Computed values

r2SCAN run on cubic CdCsCl3 finished: bulk modulus B = 36 GPa
r²SCAN+rVV10 run on AgTl2SbSe4 [I-42m, No. 121] finished: bulk modulus B = 30 GPa
PBE run on Zr2Al3C4 [P63/mmc] finished: bulk modulus B = 190 GPa; vs experiment: Zr2Al3C4 (P63mc): bulk modulus = 195 GPa (ceramic)
r2SCAN run on BeCu2 [P-62m, No. 189], NSP calculation finished: bulk modulus B = 159 GPa
r2SCAN run on AlEu2SiO6 [P4/mmm, No. 123] finished: bulk modulus B = 221 GPa
r2SCAN run on In2Pd3W15 [P4/mmm, No. 123] finished: bulk modulus B = 246 GPa
r2SCAN run on KHgPb [P63/mmc] finished: bulk modulus B = 19 GPa
r2SCAN run on CrPtSb [F-43m] finished: bulk modulus B = 122 GPa
r2SCAN run on Ir4CeLaP4 [P4mm, No. 99] finished: bulk modulus B = 186 GPa
r2SCAN run on PtCr6W [Pm-3, No. 200] finished: bulk modulus B = 126 GPa
PBE run on Er2Ir5B2 [R-3m] finished: bulk modulus B = 221 GPa
r²SCAN+rVV10 run on Rb3LuV2O8 [P-3m1] finished: bulk modulus B = 55 GPa
r²SCAN+rVV10 run on SnZnBa [P6_3/mmc, No. 194] finished: bulk modulus B = 42 GPa
r2SCAN run on Mo4WN3 [P-6m2, No. 187] finished: bulk modulus B = 342 GPa
r2SCAN run on TiCuAl [Amm2] finished: bulk modulus B = 132 GPa
r2SCAN run on WVB2 [Amm2, No. 38] finished: bulk modulus B = 327 GPa
r2SCAN run on Ru3LaSi2 [P6/mmm, No. 191] finished: bulk modulus B = 183 GPa
r2SCAN run on CoYSi [Pnma, No. 62] finished: bulk modulus B = 98 GPa
r2SCAN run on NiTiP [P-62m, No. 189] finished: bulk modulus B = 196 GPa
r2SCAN run on NiCrGdB6 [Imm2, No. 44] finished: bulk modulus B = 214 GPa
r2SCAN run on ZnCoGe [Fddd, No. 70] finished: bulk modulus B = 128 GPa
r2SCAN run on NiYbC2 [Amm2, No. 38] finished: bulk modulus B = 141 GPa
r2SCAN run on CaMgAl4 [P63mc] finished: bulk modulus B = 63 GPa
r2SCAN run on Re2MoW [Fm-3m, No. 225] finished: bulk modulus B = 340 GPa
r2SCAN run on ZrSiS [P4/nmm, No. 129] finished: bulk modulus B = 133 GPa; vs experiment: bulk modulus = 141 GPa (tetragonal PbFCl-type, high-pressure synchrotron XRD)
r2SCAN run on Li2BaO3 [P4/mmm, No. 123] finished: bulk modulus B = 69 GPa
r²SCAN+rVV10 run on Tl2Te [R-3m, No. 166] finished: bulk modulus B = 18 GPa
r2SCAN run on Sn2Ir [Fm-3m, No. 225] finished: bulk modulus B = 129 GPa
r²SCAN+rVV10 run on MoVO5F [Pm, No. 6] finished: bulk modulus B = 49 GPa
r2SCAN run on Os2WScB2 [P-62m, No. 189] finished: bulk modulus B = 302 GPa
r2SCAN run on ScRhSi [Pnma] finished: bulk modulus B = 159 GPa
r²SCAN+rVV10 run on TlSbTe2 [R-3m, No. 166] finished: bulk modulus B = 35 GPa